Calculated properties

Ti3VO8 (P-4m2), -3% uniaxial strain along [001] | DFT (PBE) | cell volume per atom 11.4 Å3/atom
NaBiO3 (R3c), started as R3c | SevenNet-0 (machine-learned potential) | bulk modulus B_0 87 GPa
monoclinic InN4Sc2Y (P2/m, monoclinic), +0.5% uniaxial strain along [001] | PET-MAD-S 1.6 (machine-learned potential) | cell volume per atom 12.5 Å3/atom
cubic Br3CsTl (Fm-3m, cubic) | GLLB-SC | m_e* 0.24 m_0
orthorhombic Co2O7Si2Sr (Pmn2_1, orthorhombic) | PBE+U | formation energy per atom -2.65 eV/atom
Cu2O (Pn-3m) | DFT (PBEsol) (remark: without LO-TO splitting) | highest phonon wavenumber at q = 0 (without LO–TO splitting) 665 cm^-1 [observed: highest zone-centre phonon 605 cm⁻¹ (cuprite, single crystal, infrared reflectance with Kramers-Kronig transformation)]
SnTiI8 (P2) | PET-OMAD-S+D3(BJ) (machine-learned potential) | bulk modulus B_0 19 GPa
orthorhombic HfN3P (Amm2, orthorhombic) | PET-MAD-S 1.6 (machine-learned potential) | minimum optical phonon frequency ω_min at the Γ point (imaginary modes negative) -41.43 cm^-1
monoclinic S2Zr (P2_1/c, monoclinic), +1.2% biaxial strain in the (001) plane | GFN1-xTB (tight binding) | cell volume per atom 21.2 Å3/atom
monoclinic HfO8Si2Sn (Pm, monoclinic), +2% biaxial strain in the (001) plane | AM05 | m_e* 0.40 m_0
hexagonal La2O3 (P-3m1), +4.5% shear strain between [1-100] and [11-20] | GW (G0W0 from PBE) | calculated bandgap energy 5.33 eV [observed: unstrained La2O3 (P-3m1): band gap 6.0 eV (indirect, approximate)]
WMoSe3Te (P3m1), -0.75% uniaxial strain along [11-20] | rev-vdW-DF2 | unit-cell edge length a 3.358 Å | lattice constant c 13.31 Å | density 8.267 g/cc | mean NN distance 2.575 Å | min. Te–1NN distance 2.717 Å | longest Te–X distance (X = first-shell neighbor) 2.722 Å
tetragonal ordered NaTa0.5Nb0.5O3 (P4/mmm, tetragonal) | DFT (PBE) | formation energy per atom -2.59 eV/atom
AlN | r2SCAN+D3(BJ) | minimum optical phonon frequency ω_min at the Γ point (imaginary modes negative) 249.5 cm^-1 | average high-frequency dielectric constant 4.186 | directionally averaged long-wavelength refractive index 2.046 | Δn (n_e − n_o) 0.047 [observed: electronic permittivity 4.6, refractive index 2.2]
tetragonal ordered Ba0.5Sr0.5HfO3 (P4/mmm, tetragonal) | r2SCAN meta-GGA | cell volume per atom 14.2 Å3/atom
orthorhombic Br4TlY (Cmmm, orthorhombic), +2.25% uniaxial strain along [001], other dimensions held | HSE06@PBE | calculated E_g (direct) 4.108 eV
ScB7N8 (P-6m2), on the lattice of AlB7N8 | PBE+D3(BJ) | mean NN distance 1.507 Å | mean Sc-site bond distance (CN = 3) 1.507 Å
orthorhombic ordered PbZr0.5Ti0.5O3 (Pmm2, orthorhombic), started as Pm | r2SCAN meta-GGA | ΔE (vs. Pmm2 phase) 0.00 meV/atom
orthorhombic ordered Ba0.5Sr0.5TiO3 (Amm2, orthorhombic) | rigid-ion Morse (force field) (remark: doubtful) | cell volume per atom 12.5 Å3/atom
orthorhombic Ba2O9SrTi3 (Cmmm, orthorhombic), +2% biaxial strain in the (001) plane | r2SCAN meta-GGA | m_e* 0.66 m_0
Sn3ZnO4 (P4mm) | PBE+D3(BJ) | m_e* 0.49 m_0
Sc2Ge2Te5 (P-3m1), -3% biaxial strain in the (0001) plane, other dimensions held | B3LYP | calculated bandgap energy 1.27 eV
HfTiV2N4 (P2/m), +1% biaxial strain in the (001) plane | DFT (PBEsol) | cell volume per atom 9.5 Å3/atom
cubic BiCo2Ti (Fm-3m, cubic) | DFT-LDA | magnetic moment 0.21 Bohr magnetons per atom
ZrTiO4 (P21/m) | HSE06 hybrid DFT | calculated bandgap energy 4.57 eV [observed: ZrTiO4 (alloy, Pbcn): band gap 3.65 eV (diffuse reflectance at room temperature)]
hexagonal B2Co6Pb5 (P-62m, hexagonal) | DFT (PBE) | unit-cell edge length a 6.639 Å | lattice constant c 5.370 Å
MoCr2Si6 (C222) | DFT (PBE) | cell volume per atom 12.5 Å3/atom
Al2SbAs (P-4m2) | PW91 | m_e* 0.11 m_0
monoclinic ordered WTaSe3.5Te0.5 (Pm, monoclinic) | optB88-vdW | formation energy per atom -0.62 eV/atom
FeCrO4, sheet | DFT (PBEsol) | magnetic moment 0.67 Bohr magnetons per atom
tetragonal CdO2Sn (P4mm, tetragonal), at 1.5 GPa | r2SCAN+rVV10 | m_e* 0.33 m_0
Ti2SiGe (Pmma), +1.5% biaxial strain in the (100) plane | DFT (PBEsol) | longest Ge–X distance (X = first-shell neighbor) 2.587 Å | strain along the (100) plane normal -1.546 %